Y3Sc2Al3O12 [Ia-3d] was studied in DFT-r2SCAN, where its O 2p orbital occupancy per atom equals 5.1 and its DOS-weighted average of E − E$_{VBM}$ over occupied O 2p states equals -1.80 eV.

NiCuAu [Cmcm, no. 63] was studied in DFT-HSE06, where its calculated energy band gap equals 0.00 eV.

Within r²SCAN+U, La$_4$NiCo$_3$O$_{12}$ [P-1, no. 2] is found to have a G of 74.9 GPa, an elastic modulus (E) of 195 GPa, a Poisson's ratio of 0.30, a density ρ of 7.10 g/cm^3, a bulk modulus under hydrostatic loading of 164 GPa and a universal anisotropy factor A$_U$ of 0.12.

In the lab, Al (Fm-3m) shows a plasma energy of 15.2 eV (from fit of measured dielectric function to free-electron model, optical) and a product of resistivity and mean free path of 7.6 10⁻¹⁶ Ω m² (single crystal, by Fuchs' model, residual resistivity against thickness). Within DFT-r2SCAN, Al [P4132] is found to have a plasma frequency ω$_p$ of 7.12 eV, a v$_F$,rms of 8.98 ×10⁵ m/s and a ρ$_0$ × λ of 9.32 ×10⁻¹⁶ Ω m².

ordered CsBr$_{0.8}$Cl$_{0.2}$ [Immm, no. 71] was studied in r²SCAN+rVV10, where its hole effective mass along the b axis equals 1.1 m₀, its m$_h$* (∥ a) equals 18 m₀ and its c-axis hole effective mass equals 27 m₀.

Within r²SCAN+rVV10 shifted to the HSE06 gap, C$_{22}$H$_{18}$CoN$_2$O$_{10}$ [P-1, no. 2] is found to have an absorption threshold for vertical transitions at α = 1 μm⁻¹ of 3.06 eV, a calculated E$_{onset}$ − E$_g$ of 0.01 eV, an absorption threshold for vertical transitions at α = 10 μm⁻¹ of 3.10 eV, an α$_{dir}$(589 nm) of 0.00 per μm and an ideal solar cell efficiency η (thickness L = 0.5 μm, direct absorption) of 3.7 %.

Ca$_3$HoSb$_3$ [Cc, no. 9] was studied in r²SCAN+rVV10 shifted to the HSE06 gap, where its static refractive index n(0) equals 3.46, its optical dielectric constant equals 12.0, its refractive index at 589 nm equals 3.97, its birefringence Δn at long wavelengths equals 0.072, its birefringence at 589 nm equals 0.064 and its absorption threshold for vertical transitions at α = 1 μm⁻¹ equals 1.30 eV.

ZrAsP [Pnma, no. 62] was studied in DFT-r2SCAN, where its V$_{zz}$(Zr) equals 1.51 ×10²¹ V/m², its η of the EFG at Zr equals 0.25, its Zr NQCC (absolute value) equals 6.44 MHz, its highest Zr NQR frequency equals 1.91 MHz, its V$_{zz}$(As) equals -23.1 ×10²¹ V/m² and its η of the EFG at As equals 0.10.

Within DFT-r2SCAN, KZnPO$_4$ (potassium zinc phosphate) [Pna2$_1$, no. 33] is found to have a V$_{zz}$(K) of -1.64 ×10²¹ V/m², a η of the EFG at K of 0.85, a K NQCC (absolute value) of 2.39 MHz, a highest K NQR frequency of 1.33 MHz, a V$_{zz}$(Zn) of 2.80 ×10²¹ V/m² and a η of the EFG at Zn of 0.40.

Within DFT-r2SCAN, MnCo$_2$Al$_3$ [P4/mmm, no. 123] is found to have a Co–Al nearest-neighbor distance of 2.44 Å and a Mn–Al nearest-neighbor distance of 2.60 Å.

Within DFT-HSE06, Co2FeS4 [Fd-3m] is found to have a calculated smallest valence-to-conduction band separation at the same k-point of 1.94 eV.

Y$_5$GeSi$_2$ [I4/mcm, no. 140] was studied in DFT-r2SCAN, where its total magnetic moment per atom equals 0.10 μ_B/atom.

Within DFT-r2SCAN, Pt2Ga13 [P-1] is found to have a mean atomic volume of 18.1 A^3/atom.

Within DFT-r2SCAN, In$_5$Ga$_5$Sn [P-6m2, no. 187] is found to have a minimum Ga–Ga interatomic distance of 2.64 Å, an In–Ga nearest-neighbor distance of 2.77 Å, an In–Sn nearest-neighbor distance of 3.16 Å and a minimum In–In interatomic distance of 3.35 Å.

Within DFT-r2SCAN, SrMg [Cmcm, no. 63] is found to have a V$_{zz}$(Sr) of -0.43 ×10²¹ V/m², a η of the EFG at Sr of 0.46, a Sr NQCC (absolute value) of 3.15 MHz, a highest Sr NQR frequency of 0.516 MHz, a V$_{zz}$(Mg) of 1.10 ×10²¹ V/m² and a η of the EFG at Mg of 0.51.

C$_8$H$_{20}$N$_6$S$_2$ [Cc, no. 9] was studied in r²SCAN+rVV10, where its valence-band separation E$_{v1}$ − E$_{v2}$ equals 0.00 eV.